First-principles data

hexagonal FeZn2Al6 intermetallic in P-62m, ε_biax = +1% in the (0001) plane, all other strains zero | DFT (r2SCAN) | electronic DOS in a window of about ±0.2 eV centered on the Fermi energy: 0.379 states/eV per atom | strain energy per atom: 2.406 meV/atom | average in-plane normal stress (+ tensile, − compressive): 2.652 GPa
WHf2SSe5 in Cm, on the lattice of VHf2SSe5 | MS-PBEl | electronic DOS in a window of about ±0.2 eV centered on the Fermi energy: 0.491 states/eV per atom
orthorhombic Pd3Zn intermetallic in Imm2 | DFT (PBEsol) | electronic DOS in a window of about ±0.2 eV centered on the Fermi energy: 0.540 states/eV per atom | Fermi-surface average of v_F: 5.153 10⁵ m/s
cubic Pt7Al intermetallic in Fm-3m, +1% uniaxial strain parallel to [111] | DFT (LDA) (remark: doubtful: the average over energy may be far from the value at the Fermi level itself, and can even change the other way) | electronic DOS in a window of about ±0.2 eV centered on the Fermi energy: 1.097 states/eV per atom
rhombohedral MoAg intermetallic in R-3m | DFT (LDA) | electronic DOS in a window of about ±0.2 eV centered on the Fermi energy: 0.727 states/eV per atom | Fermi-surface average of v_F: 6.042 10⁵ m/s
trigonal rhenium chloride ReCl6 in P-31m, biaxial ε_∥ = +2%, (0001) plane | DFT (LDA) | electronic DOS in a window of about ±0.2 eV centered on the Fermi energy: 0.828 states/eV per atom | maximum local spin moment: 0.000 μ_B | spin polarization near the Fermi level: 11.25 %
orthorhombic TaSi3C4 in Amm2, pressure: 12 GPa | DFT (LDA) | electronic DOS in a window of about ±0.2 eV centered on the Fermi energy: 0.256 states/eV per atom
Ca5Pt4 in C2/m, +0.75% biaxial strain in the (001) plane | DFT (LDA) (remark: doubtful: the k-mesh, or the interpolation on it, may be too coarse) | electronic DOS in a window of about ±0.2 eV centered on the Fermi energy: 0.277 states/eV per atom
L12 Fe3Ge, +1% uniaxial strain parallel to [001] | SCAN+rVV10 | electronic DOS in a window of about ±0.2 eV centered on the Fermi energy: 0.426 states/eV per atom | Fermi-surface average of v_F: 4.974 10⁵ m/s | spin polarization near the Fermi level: 11.87 % | maximum local spin moment: 2.633 μ_B | strain energy per atom: 0.772 meV/atom | uniaxial stress σ (positive in tension): 1.832 GPa; vs experimental value: unstrained Fe3Ge (Pm-3m): ordered moment 2.2 μB (for Fe, magnetization and Mossbauer spectroscopy)
trigonal titanium cobalt nickel silicide TiCo2NiSi5 in P3m1 | MS-PBEl | electronic DOS in a window of about ±0.2 eV centered on the Fermi energy: 0.393 states/eV per atom
Nb2GaC MAX phase in P63/mmc, +2.4% uniaxial strain parallel to [11-20] | DFT (r2SCAN) | electronic DOS in a window of about ±0.2 eV centered on the Fermi energy: 0.437 states/eV per atom | strain energy per atom: 6.248 meV/atom | uniaxial stress σ (positive in tension): 5.676 GPa
monoclinic Mn3Co2 intermetallic in C2/c | DFT (r2SCAN) | electronic DOS in a window of about ±0.2 eV centered on the Fermi energy: 1.299 states/eV per atom
cubic CeNi2In intermetallic in Fm-3m | DFT (PBEsol) (remark: doubtful) | electronic DOS in a window of about ±0.2 eV centered on the Fermi energy: 1.338 states/eV per atom
hexagonal strontium palladium lithium arsenide Sr2PdLiAs2 in P-6m2 | OFR2 | electronic DOS in a window of about ±0.2 eV centered on the Fermi energy: 0.522 states/eV per atom
TiVCr in Imma, on the lattice of TiTaCr | OFR2 | electronic DOS in a window of about ±0.2 eV centered on the Fermi energy: 1.222 states/eV per atom
hexagonal NbCoAl intermetallic in P-62m | DFT (r2SCAN) | electronic DOS in a window of about ±0.2 eV centered on the Fermi energy: 0.579 states/eV per atom